Calculated properties

When HfSnO4 (space group Pmma) (-4.5% biaxial strain in the (100) plane, other dimensions held) is calculated with r2SCAN, the hole mass (harmonic mean over directions) is 3.678 m_e, the energy relative to the unstrained cell is 79.17 meV/atom and the mean in-plane stress, positive in tension is -15.06 GPa.

When HfO2 (space group P42/nmc) is calculated with r2SCAN, the volume is 11.1 Å³ per atom. As measured, HfO2 (P21/c) has a volume of 11.53 Å³/atom (diffraction).

When CoNiSi4 (space group R-3m) is calculated with PBE (remark: doubtful: it includes the strain energy of another functional's geometry), the formation energy is -0.43 eV per atom.

When SnC7 (space group P-43m) is calculated with LDA, the hole mass (harmonic mean over directions) is 0.374 m_e, the shear modulus (Hill average) is 218.8 GPa, the Young's modulus (Hill average) is 528.2 GPa, the elastic constant C11 is 557.2 GPa and the elastic constant C12 is 172.1 GPa.

When Ca2GaSbO6 (space group P4/mmm) is calculated with PBE (remark: doubtful), the hole mass (harmonic mean over directions) is 1.208 m_e.

When CdSi2 (space group R-3m) is calculated with r2SCAN, the volume is 20.2 Å³ per atom.

When SnGe2N4 (space group Imma) (-0.75% biaxial strain in the (001) plane) is calculated with PBE, the lattice constant a is 6.026 Å, the lattice constant b is 6.071 Å, the lattice constant c is 8.646 Å, the density is 6.720 g/cm³, the mean distance to the nearest neighbour is 1.977 Å and the shortest distance from Sn to its first shell of neighbours is 2.136 Å.

When SrPbZrTiO6 (space group F-43m) is calculated with PET-OMat-S (machine-learned potential), the lowest optical phonon at the zone centre (negative if imaginary) is -132.1 cm⁻¹.

When ZrTi2N3 (space group Immm) is calculated with PBE, the lattice constant a is 3.092 Å, the lattice constant b is 4.397 Å, the lattice constant c is 9.286 Å, the density is 6.023 g/cm³, the mean distance to the nearest neighbour is 2.143 Å and the shortest distance from Ti to its first shell of neighbours is 2.115 Å.

When a sheet of BiSbSe3 is calculated with MACE-MPA-0 (machine-learned potential) (remark: without LO-TO splitting), the highest zone-center phonon frequency is 215 cm⁻¹.

When Li2MgPbGe2 (space group R3m) is calculated with PET-OMat-S (machine-learned potential), the elastic constant C44 is 18.93 GPa.

When NiAl2 (space group C2/m) (-2.25% biaxial strain in the (001) plane, other dimensions held) is calculated with PBEsol, the mean distance to the nearest neighbour is 2.436 Å, the shortest distance from Ni to its first shell of neighbours is 2.423 Å and the longest distance from Ni to its first shell of neighbours is 2.790 Å.

When CaCN2 (space group R-3m) (+1.2% uniaxial strain along [11-20]) is calculated with PBE, the mean electron effective mass is 0.62 electron masses.

We ran LDA on WRe3S4Te4 (space group R3m) and found that its formation energy is -0.52 eV per atom.

We ran PBE on Sr2IrO4 (space group I4/mmm) and found that its computed band gap is 0.00 eV. When Sr2IrO4 (layered perovskite, K2NiF4 type, I41/acd) is measured, the band gap is 0.7 eV (77 K, scanning tunnelling spectroscopy).

We ran PBE on O3-type NaCrO2 (-3% uniaxial strain along [1-100]) (remark: not the ground state) and found that its computed band gap is 1.23 eV.

When Na2CaNI (space group P4/mmm) (-3% uniaxial strain along [100]) is calculated with PBE, the energy relative to the unstrained cell is 3.105 meV/atom and the uniaxial stress, positive in tension is -1.480 GPa.

We ran SevenNet-0 (machine-learned potential) on SnPb2O6 (space group C2/m) and found that its lowest optical phonon at the zone centre (negative if imaginary) is 76.98 cm⁻¹.

When B2 NiZn is calculated with optB88-vdW, the density of states within about 0.2 eV of the Fermi level is 0.597 states/eV per atom, the mean Fermi velocity is 4.800 10⁵ m/s, the elastic constant C11 is 137.9 GPa, the elastic constant C12 is 153.5 GPa and the elastic constant C44 is 99.75 GPa.

We ran PBE on In6NP5 (space group C222) and found that its lattice constant a is 5.812 Å, its lattice constant b is 17.34 Å, its lattice constant c is 5.816 Å, its density is 4.861 g/cm³ and its mean distance to the nearest neighbour is 2.434 Å.

We ran PBE on Nd2AlGaO6 (space group R-3) (at 15 GPa) and found that its lattice constant a is 5.331 Å, its lattice constant c is 12.80 Å, its density is 7.608 g/cm³, its mean distance to the nearest neighbour is 1.965 Å and its mean distance from the Nd site to its 3 nearest neighbours is 2.335 Å.

When TiC3O8 (space group C2/m) is calculated with PBE (remark: doubtful: the gap is so narrow that the bands may be inverted), the mean electron effective mass is 0.71 electron masses.

We ran MACE-MPA-0 (machine-learned potential) on KBiTi2O6 (space group Amm2) and found that its volume is 12.7 Å³ per atom.

When Ta2Nb2MoC5 (space group R-3m) (+2% biaxial strain in the (0001) plane) is calculated with PBE, the lattice constant a is 3.215 Å, the lattice constant c is 38.03 Å, the density is 10.30 g/cm³, the mean distance to the nearest neighbour is 2.242 Å, the shortest distance from Mo to its first shell of neighbours is 2.222 Å and the longest distance from Mo to its first shell of neighbours is 2.222 Å.

We ran PET-OMAD-S (machine-learned potential) on SnPbTeSe (space group P1) and found that its formation energy is -0.39 eV per atom.

We ran PBEsol on Rb2Pd3Se4 (space group Fddd) (+1.5% biaxial strain in the (001) plane, other dimensions held) and found that its energy relative to the unstrained cell is 2.505 meV/atom and its mean in-plane stress, positive in tension is 1.029 GPa.

When HgMgSe2 (space group P3m1) is calculated with PBEsol (remark: without LO-TO splitting), the highest zone-center phonon frequency is 270 cm⁻¹.

When HfTiNb2N4 (space group P2/m) (+1% uniaxial strain along [001], other dimensions held) is calculated with LAK, the density of states within about 0.2 eV of the Fermi level is 0.396 states/eV per atom, the energy relative to the unstrained cell is 1.499 meV/atom and the uniaxial stress, positive in tension is 4.635 GPa.

When GeO2 (space group I-4m2) (+2% biaxial strain in the (100) plane) is calculated with PET-MAD-S 1.6 (machine-learned potential), the energy relative to the unstrained cell is 2.069 meV/atom and the mean in-plane stress, positive in tension is 0.885 GPa.

When Hf2ZrNb3N6 (space group P3m1) is calculated with WC, the density of states within about 0.4 eV of the Fermi level is 0.374 states/eV per atom.

We ran PBEsol on ordered Zr0.5Ti0.5O2 (space group Pmma) (-1.5% biaxial strain in the (001) plane) and found that its longest distance from Zr to its first shell of neighbours is 2.198 Å and its strain normal to the (001) plane is 2.061 %.

When Sn2CTe6 (space group C222) is calculated with PBE, the volume is 44.8 Å³ per atom.